First-principles data

Q: What does DFT-r2SCAN give for a (11-20)-oriented film of K2CuCoH6 (slab thickness of about 11 Å, surface indexed in the ordered cell)?
A: The theoretical band gap is 1.15 eV.

Task: estimate the r2SCAN+SOC result for AuIn2 [I4/mcm].
Answer: theoretical band gap 0.00 eV
When AuIn2 (Fm-3m) is measured, the band gap is 0 eV (a metal, no gap).

Task: estimate the MGGAC result for MgPd2 [Pnma].
Answer: theoretical band gap 0.00 eV

Task: estimate the DFT-r2SCAN result for tetragonal TiNb2Mo2Co [No. 139].
Answer: theoretical band gap 0.00 eV

Task: estimate the HSEsol result for Cs4La4Bi4SeS [Cmmm].
Answer: theoretical band gap 0.00 eV

Q: What does DFT-PBEsol give for the (100) surface of tetragonal Y4SiAs2Se [No. 119] (d_slab = 8.6 Å)?
A: The theoretical band gap is 0.00 eV.

Task: estimate the HSE06+D3(BJ) result for a sheet of BaBi2O4 [C2/m] (1 layer).
Answer: theoretical band gap 4.42 eV

Q: What does DFT-PBEsol give for the (110) surface of tetragonal Ca4ZnAl [No. 123] (d_slab = 10.4 Å)?
A: The theoretical band gap is 0.00 eV.

Q: What does DFT-PBEsol give for the (110) surface of orthorhombic Pd8Zn3P2 [No. 65] (d_slab = 13.0 Å)?
A: The theoretical band gap is 0.00 eV.

Task: estimate the DFT-r2SCAN result for a (0001) film of InSn3 (about 11 Å thick).
Answer: theoretical band gap 0.00 eV

Q: What does HSE12 give for hexagonal Sc3RhGa3Si2 [No. 189]?
A: The theoretical band gap is 0.00 eV.

Q: What does DFT-HSE06 give for hexagonal SrPdIn [No. 189]?
A: The theoretical band gap is 0.00 eV.

Q: What does vdW-DF3-opt2 give for the (110) surface of ScHfIrCu [F-43m] (6.8 Å film)?
A: The theoretical band gap is 0.00 eV.

Task: estimate the DFT (LDA) result for the (100) surface of tetragonal Hg5SeTe4 [No. 82] (d_slab = 5.1 Å).
Answer: theoretical band gap 1.65 eV

Task: estimate the r2SCAN+SOC result for the (10-10) surface of La4AgZn2Al [R-3m] (4.6 Å film).
Answer: theoretical band gap 0.00 eV

Q: What does DFT-r2SCAN give for the (11-20) surface of YHf2N3 [P-3m1] (6.5 Å film)?
A: The theoretical band gap is 0.00 eV.

Task: estimate the DFT-HSE06 result for a (100)-oriented film of TaWAu (approximately 8 Å thick, with Ag on the outermost Au sites).
Answer: theoretical band gap 0.00 eV

Q: What does DFT-HSE06 give for Cs2NiH4 [I4/mmm]?
A: The theoretical band gap is 2.78 eV.

Task: estimate the DFT-HSE06 result for the (101) surface of tetragonal ZrTiAg [No. 129] (d_slab = 9.7 Å).
Answer: theoretical band gap 0.00 eV

Q: What does HISS give for the (11-20) surface of hexagonal La2Ni3Ge [No. 187] (d_slab = 6.1 Å)?
A: The theoretical band gap is 0.00 eV.

Task: estimate the HSEsol result for monoclinic Al3InO6 [No. 12].
Answer: theoretical band gap 2.94 eV

Q: What does DFT-HSE06 give for the (010) surface of orthorhombic ZrInSb2 [No. 38] (d_slab = 5.9 Å)?
A: The theoretical band gap is 0.00 eV.

Task: estimate the DFT (LDA) result for the (0001) surface of hexagonal Rh3Pt [No. 194] (d_slab = 4.4 Å).
Answer: theoretical band gap 0.00 eV

Q: What does HSE06+D3 give for a sheet of InGa5Se5S [Cm] (1 layer)?
A: The theoretical band gap is 2.83 eV.